Computed values

When bulk InS (Pnnm) is measured, the band gap is 1.9 eV (single crystal, 300 K, optical measurements).
Q: What does PBE+D3(BJ) give for a 2D sheet of InS in R3m (4-layer slab)?
A: The computed band gap is 1.0 eV.

Q: What does HSE06 give for Sn2S3Se in Cm?
A: The computed band gap is 1.5 eV.

In the lab, bulk HfGe2 (Cmcm) shows a band gap of 0 eV (a metal, no gap).
Q: What does PBE give for the (010) surface of HfGe2 in Cmcm (22.1 Å film)?
A: The computed band gap is 0.0 eV.

Task: estimate the PBEsol result for In2GaAs2Sb(11-20) in P3m1 (8.6 Å slab).
Answer: computed band gap 0.8 eV

Q: What does HSE06@PBE give for tetragonal SrC2(1 1 0) in I4/mmm (14.6 Å slab)?
A: The computed band gap is 2.9 eV.

Q: What does HSE06@PBE give for GaAl2As3(1 0 0) in Imm2 (12.1 Å slab)?
A: The computed band gap is 1.7 eV.

Q: What does SCAN give for a (110)-oriented slab of AlSb (around 9 angstroms thick, outermost antimony swapped out for arsenic)?
A: The computed band gap is 1.1 eV.

As measured, PbI2 (P63mc) has a band gap of 2.44 eV (nanostructure, 27 nm, band-edge photoluminescence peak wavelength).
Q: What does LDA give for 4H-PbI2 in P63mc?
A: The computed band gap is 2.1 eV.

Q: What does HSE06@PBE give for Cd2HgZn5S8 in Pm?
A: The computed band gap is 2.4 eV.

As measured, bulk LiF (rock-salt, Fm-3m) has a band gap of 14.0 eV (approximate).
Task: estimate the HSE06@PBE result for LiF(0 0 1) (16.0 Å slab).
Answer: computed band gap 8.7 eV

Experiment gives GeO2 (rutile, P42/mnm) a band gap of 4.68 eV (10 K, optical absorption).
Task: estimate the PBE+D3(BJ) result for GeO2 in P6422.
Answer: computed band gap 3.3 eV

In the lab, bulk PdSi (B31, Pnma) shows a band gap of 0 eV (a metal, no gap).
Task: estimate the PBE result for PdSi(0 0 1) in P4/nmm (20.1 Å slab).
Answer: computed band gap 0.0 eV

As measured, Lu2O3 (cubic, Ia-3) has a band gap of 5.8 eV.
Q: What does PBEsol give for Lu2O3 in R-3c?
A: The computed band gap is 4.0 eV.

In the lab, MgZnO2 (alloy, P63mc) shows a band gap of 4.5 eV (film).
Q: What does PBE give for the (11-20) surface of MgZnO2 in P3m1 (9.9 Å film)?
A: The computed band gap is 2.0 eV.

Q: What does GFN1-xTB (tight binding) give for SnCSi6 in R3m?
A: The computed band gap is 0.0 eV.

Q: What does PBEsol give for the (100) surface of Mg2SnSiN4 in I-4 (9.4 Å film) (remark: doubtful: the gap is so narrow that the bands may be crossed or inverted)?
A: The computed band gap is 0.1 eV.